First-principles data

Ti4Te3SeH4I4 (R3m)
functional: r2SCAN+rVV10
atomic volume: 20.4 Å³/atom

UAsS (P4/nmm)
functional: HSE06 hybrid DFT
D(E) averaged from about 0.2 eV below to about 0.2 eV above EF: 0.350 states/eV per atom
spin polarization P close to the Fermi level: 58.26 %
maximum spin magnetic moment on a single atom: 2.461 μB
measured: ordered moment 1.24 μB (for U, 4 K, neutron powder diffraction)

W4IrRhAl6 (P-3m1), on the lattice of Nb4IrRhAl6
functional: DFT (PBEsol)
computed band gap: 0.00 eV

C4H6Cl10Ge4 (P-1, triclinic), +0.5% strain applied along the [010] axis
functional: HISS
computed direct band gap: 6.012 eV